Cr8InO48Sc7Te8 (space group #2) by r2SCAN+U -> mean atomic volume 11.2 Å^3/atom
Cu2GaY3 (space group #63) by DFT-r2SCAN -> mean atomic volume 22.3 Å^3/atom
Ca5Sb2Te2 (space group R-3m) by DFT-HSE06 -> mean atomic volume 33.8 Å^3/atom
tetragonal Fe8O23Sr8 by r2SCAN+U -> mean atomic volume 11.8 Å^3/atom; vs experimental value: volume 11.79 Å³/atom (diffraction)
Bi2O6Sr (space group #162) by DFT-r2SCAN -> mean atomic volume 16.1 Å^3/atom; vs experimental value: volume 15.77 Å³/atom (diffraction)
CsCl-type RuSi (space group #221) by DFT-r2SCAN -> mean atomic volume 12.4 Å^3/atom
chalcopyrite CuInS2, spin-paired calculation by DFT-r2SCAN -> mean atomic volume 21.2 Å^3/atom; vs experimental value: CuInS2 (I-42d): volume 21.22 Å³/atom (diffraction)
ZnAl2Te4 (space group I-42m) by r2SCAN+rVV10 -> mean atomic volume 30.4 Å^3/atom
Be2GeN4Si (space group #82) by DFT-r2SCAN -> mean atomic volume 8.8 Å^3/atom
layered perovskite MoO4Sr2 by r2SCAN+rVV10 -> mean atomic volume 14.0 Å^3/atom
LuZr26O54 (space group Fm-3m) by DFT-r2SCAN -> mean atomic volume 11.0 Å^3/atom
K2N2O5 (space group #2) by DFT-r2SCAN -> mean atomic volume 17.1 Å^3/atom